Cl2HfI4Zr in C2
functional: DFT-r2SCAN
computed band gap: 0.00 eV

Ba2SnAsBi in Cmc21
functional: DFT-HSE06
computed band gap: 0.29 eV

PbZn2O3 in Immm, on the lattice of BaZn2O3
functional: DSH
computed band gap: 3.09 eV

Al4Ge2NiY2 in I4/mmm
functional: DFT (LDA)
computed band gap: 0.00 eV

C3H20N4S10 in Fmm2
functional: HSE06+D3(BJ)
computed band gap: 2.50 eV

SrSn2Te3 in P-3m1
functional: DFT (LDA)
computed band gap: 0.64 eV

MoS4Sr in I41/amd, +3% isotropic strain within the (001) plane
functional: M06-SX
computed band gap: 2.19 eV

BiCsO4Rb2 in I-42m
functional: HSEsol
computed band gap: 3.48 eV

Bi2Se3 in P31c, +1% isotropic strain within the (10-10) plane
functional: PBEsol+D3(BJ)
computed band gap: 0.76 eV
experimental value: unstrained Bi2Se3 (tetradymite, R-3m): band gap 0.27 eV (298 K)

BMg2Pt4 in Cmmm, -1% isotropic strain within the (001) plane
functional: DFT (LDA)
computed band gap: 0.00 eV

ScNiAl2 in Cmcm, +3.6% uniaxial strain along [100]
functional: revTPSS
computed band gap: 0.00 eV

AlAu2InS4 in P2221, with the lattice vectors of Au2ScInS4
functional: DFT-HSE06
computed band gap: 1.49 eV

TeTl2 in P-3m1
functional: DFT-r2SCAN
remark: doubtful
computed band gap: 0.32 eV

ScSbTe3 in Cmc21
functional: evGW0@r2SCAN
computed band gap: 1.36 eV

NbO8Zr3 in Pmm2
functional: DFT-r2SCAN
computed band gap: 0.00 eV

HfO6ScTa in P-31c
functional: DFT-HSE06
computed band gap: 5.15 eV

SnHfMoS6 in P3m1, at 4 GPa
functional: HISS
computed band gap: 0.00 eV

AgAlHfNi in F-43m
functional: DFT (LDA)
computed band gap: 0.00 eV

Al3Rh4Sc in Pmmm
functional: SCAN
computed band gap: 0.00 eV

C32H22CuN8O4S4 in P1
functional: B1WC
computed band gap: 1.49 eV

Al8As5PSb2 in R3m, +1% isotropic strain within the (11-20) plane
functional: WC
computed band gap: 0.35 eV

LiCrS2 in C2/m, at 1.5 GPa
functional: HSEsol
remark: doubtful: the k-points may have missed a band edge, or a crossing of bands
computed band gap: 2.06 eV

Cu2O2SSb2Se in P4mm
functional: r2SCAN+D4
computed band gap: 0.37 eV

6R-Se2Ta, uniaxial strain ε = +1% along [11-20]
functional: r2SCAN+D3(BJ)
computed band gap: 0.00 eV
experimental value: unstrained Se2Ta (P63/mmc): band gap 0 eV (a metal, no gap)